Calculated properties

Measurements on unstrained Nb2O5 (orthorhombic, Pbam) find a band gap of 3.5 eV. With PBE, we obtain for Nb<sub>2</sub>O<sub>5</sub> in #10 (-2% uniaxial strain along [010]) a calculated direct band gap of 2.472 eV.

Experiment gives PbS (rocksalt, Fm-3m) a smallest direct gap of 0.41 eV (300 K). With vdW-DF2, we obtain for PbS in Cmcm a calculated direct band gap of 1.269 eV.

In experiments on unstrained AlSb (F-43m), the smallest direct gap is 2.22 eV. With PBEsol, we obtain for cubic AlSb (-1% uniaxial strain along [111]) a calculated direct band gap of 1.262 eV.

Calculations on NaAuC2N2 in R-3 (at 7.5 GPa) with r²SCAN yield a calculated direct band gap of 0.581 eV.

Measurements on Ga0.75Al0.25As (alloy, F-43m) find a band gap of 1.81 eV (film, 300 K, direct, reflectivity). With optB88-vdW, we obtain for Ga<sub>3</sub>AlAs<sub>4</sub> in #156 (+1.5% biaxial strain in the (0001) plane, other dimensions held) a calculated direct band gap of 0.325 eV.

With PBEsol, we obtain for In<sub>3</sub>AlP<sub>3</sub>As in #156 (on the lattice of Ga3AlP3As) a calculated direct band gap of 1.085 eV.

In experiments on unstrained TiO2 (rutile, P42/mnm), the smallest direct gap is 3.2 eV. With HSE06, we obtain for rutile TiO<sub>2</sub> (+1% biaxial strain in the (001) plane) a calculated direct band gap of 3.316 eV.

Calculations on ScCu<sub>2</sub>InO<sub>4</sub> in #164 (+1% biaxial strain in the (0001) plane) with PBE yield a calculated direct band gap of 0.961 eV.

With GW (G₀W₀@PBE), we obtain for LiScF4 in R-3m (+4.5% shear strain between [0001] and [1-100]) a calculated direct band gap of 10.24 eV.

With PW91, we obtain for SrCeO<sub>3</sub> in #156 (-4.5% biaxial strain in the (0001) plane, other dimensions held) a calculated direct band gap of 2.167 eV.

With PBE0@PBE, we obtain for MgHg<sub>3</sub>S<sub>4</sub> in #38 (on the lattice of MgCd3S4) a calculated direct band gap of 1.762 eV.

Calculations on Mg<sub>2</sub>Zn<sub>2</sub>TeSe<sub>3</sub> in #160 with PBE0 yield a calculated direct band gap of 2.182 eV.

With PBE0, we obtain for TiSi2O6 in C2 (-2.4% biaxial strain in the (001) plane) a calculated direct band gap of 6.980 eV.

With HSE06@PBE, we obtain for In<sub>2</sub>GaAlN<sub>4</sub> in #7 (+1.6% biaxial strain in the (001) plane) a calculated direct band gap of 1.801 eV.

With HSE06@PBE, we obtain for HfPtS<sub>2</sub>Se<sub>2</sub> in #156 a calculated direct band gap of 1.967 eV.

With r²SCAN, we obtain for calcite-type GaBO3 in R-3c (+3% biaxial strain in the (10-10) plane) a calculated direct band gap of 4.441 eV.

Experiment gives BAs (F-43m) at ambient pressure a smallest direct gap of 4.12 eV (298 K, ellipsometry). With PBEsol, we obtain for c-BAs (at 3 GPa) a calculated direct band gap of 3.284 eV.

With HSE06@PBE, we obtain for Ga<sub>3</sub>AlP<sub>3</sub>As in #8 (+0.8% biaxial strain in the (001) plane) a calculated direct band gap of 2.139 eV.

Calculations on antifluorite Li2S in Fm-3m (+1.2% biaxial strain in the (110) plane) with GW (G₀W₀@LDA) yield a calculated direct band gap of 5.857 eV.

Experimentally, unstrained CuGaSe2 (chalcopyrite, I-42d) has a band gap of 1.7 eV (direct). Calculations on chalcopyrite CuGaSe2 in I-42d (+2% uniaxial strain along [110]) with PBEsol+D3 (remark: doubtful: the gap is so narrow that the bands may be crossed or inverted) yield a calculated direct band gap of 0.120 eV.

Calculations on cubic GeTe in #225 with PBE yield a calculated direct band gap of 0.373 eV.

Calculations on Hf<sub>2</sub>GeSiO<sub>8</sub> in #156 (on the lattice of W2GeSiO8) with PBEsol yield a calculated direct band gap of 3.975 eV.

Experiment gives unstrained MnPS3 (monoclinic, C2/m) a band gap of 3.0 eV. With rev-vdW-DF2, we obtain for MnPS<sub>3</sub> in #12 (+1.6% biaxial strain in the (001) plane) a calculated direct band gap of 1.121 eV.

In experiments on CuBr (F-43m), the band gap is 2.94 eV (298 K). Calculations on zinc blende CuBr with HSE06 yield a calculated direct band gap of 1.303 eV.

Calculations on SrYGaO4 in I4mm with HSE06@PBE yield a calculated direct band gap of 5.666 eV.

Calculations on PbZrO<sub>3</sub> in #38 (+1.6% biaxial strain in the (001) plane) with WC yield a calculated direct band gap of 2.758 eV.

With HSE06, we obtain for cubic K<sub>2</sub>SnCl<sub>6</sub> in #225 a calculated direct band gap of 3.773 eV.

With r2SCAN+rVV10, we obtain for PbSiP2 in P3m1 (-1.5% biaxial strain in the (0001) plane, other dimensions held) (remark: doubtful: the gap is so narrow that the bands may be crossed or inverted) a calculated direct band gap of 0.972 eV.

Experimentally, LaRhO3 (Pnma) has a band gap of 1.35 eV. With LDA (VWN), we obtain for LaRhO<sub>3</sub> in #167 a calculated direct band gap of 0.699 eV.

Calculations on ZnCdIn<sub>4</sub>Se<sub>8</sub> in #5 with PBEsol yield a calculated direct band gap of 0.853 eV.

Calculations on In<sub>2</sub>AlN<sub>3</sub> in #71 (on the lattice of Sc2AlN3) with HSE06 yield a calculated direct band gap of 3.009 eV.

Calculations on AlB<sub>3</sub>N<sub>4</sub> in #25 (at 4 GPa) with HSE06 yield a calculated direct band gap of 4.087 eV.